When a (001) slab of orthorhombic Y$_{2}$HfS$_{5}$ [Pnma] is calculated with r2SCAN+rVV10, the ionization potential (IP) is 6.4 eV.
We ran r²SCAN on a (103) slab of tetragonal Zn$_{2}$Al$_{2}$SnAs$_{4}$Se [I$\bar{4}$m2] (remark: may be polar) and found that its surface energy is 0.7 J m-2.
When tetragonal perovskite SrNbO$_{3}$ [I4/mcm] is calculated with r2SCAN, from the optical spectrum, the Drude plasma frequency is 4.69 eV.
We ran r²SCAN on a (100) slab of monoclinic NaAlSi$_{8}$(CN$_{2}$)$_{6}$N$_{8}$ [P2] (remark: may be polar) and found that its surface energy is 1.4 J m-2.
When the (01-18) surface of BiIrSe2 [R-3m] is calculated with r2SCAN+rVV10, the work function is 4.9 eV.
Experimentally, MgO (Fm-3m) has a linear thermal expansion coefficient of 13 10⁻⁶/K (mean up to 1000 C). We ran r²SCAN on MgO [F-43m] and found that its fraction of the positive contribution to thermal expansion canceled by modes with negative Grüneisen parameters at 300 K (r2SCAN) is 11 % and its fully quasi-harmonic mean linear thermal expansivity at T = 300 K computed with r2SCAN is 5.4 ×10⁻⁶ K⁻¹.
We ran r2SCAN+rVV10 on tetragonal ordered Cs$_{0.5}$K$_{0.5}$I [P4/mmm] and found that its atomic volume is 51 A^3/atom.
Measurements on BP (F-43m) find a thermal conductivity of 490 W/(m K) (295 K, time-domain thermoreflectance). When zinc-blende BP [F-43m] (temperature: 300, grain: 20) is calculated with Boltzmann equation in r2SCAN, the average lattice thermal conductivity at 300 K from the Boltzmann transport equation with r2SCAN is 470.16 W/m-K, the smallest principal value of the lattice thermal conductivity tensor at 300 K from the Boltzmann transport equation with r²SCAN is 470.16 W/m-K, the κ$_{ph}$ anisotropy ratio (max/min, 300 K, r2SCAN-BTE) is 1.00, the mean relative spectral width of the phonon modes at 300 K from Boltzmann transport theory at the r²SCAN level is 0.15 %, the fractional contribution of intermode tunnelling to κ$_{ph}$ at T = 300 K from the phonon Boltzmann equation in r2SCAN is 0.11 % and the mean phonon thermal conductivity κ$_{ph}$ at 300 K and 20 nm grain size calculated with the r2SCAN functional is 33.6 W/m-K.
We ran r2SCAN+rVV10 on tetragonal MgCd$_{2}$As$_{2}$ [P4$_{2}$/nmc] (temperature: 300) and found that its r2SCAN Boltzmann-transport lattice thermal conductivity κ$_{l}$ along the best-conducting direction at 300 K is 1.13 W/m-K, its isotropic average of the lattice thermal conductivity tensor at 300 K without isotopic disorder (phonon Boltzmann equation, r2SCAN meta-GGA) is 1.13 W/m-K, its 4-phonon to total scattering rate ratio for heat-carrying modes (phonon BTE, r2SCAN, 300 K) is 15.5 %, its phonon mean free path at 50% cumulative lattice thermal conductivity at 300 K (BTE, r2SCAN) is 40.9 nm, its r2SCAN phonon thermal conductivity in the a direction at 300 K from Boltzmann transport theory is 1.12 W/m-K and its κ$_{lat}$,b (300 K, BTE, r2SCAN) is 1.12 W/m-K.
We ran r²SCAN on rhombohedral ScHfIrPtSb$_{2}$ [R3m] and found that its density is 11.22 g/cc, its formation energy ΔE$_{cp}$ relative to the most competing phases is 13 meV atom⁻¹ and its crystal binding energy relative to isolated atoms is 5.88 eV/atom.
When A15 Ta$_{3}$Ge is calculated with r²SCAN, the shear modulus of elasticity is 67 GPa and the modulus of elasticity in tension is 180 GPa.
When cubic ordered Mg$_{0.75}$Zn$_{0.25}$O [Pm$\bar{3}$m] is calculated with perturbation theory (r2SCAN), the ε$_{∞}$ (AMSET input) is 3.4.
We ran r2SCAN+rVV10 on cubic NF$_{3}$ [P2$_{1}$3] and found that its net magnetization is 0.0 μ_B/atom.
When cubic Rb$_{8}$HfS$_{4}$ [F$\bar{4}$3m] is calculated with r2SCAN+rVV10, the atomic volume is 49 A^3/atom.
We ran r²SCAN on a (0001) slab of rhombohedral CsPt$_{2}$As$_{3}$ [R$\bar{3}$m] and found that its ionization potential (IP) is 2.5 eV.
We ran r²SCAN on monoclinic Po$_{2}$Te [C2] and found that its formation enthalpy is 0.0 eV/atom.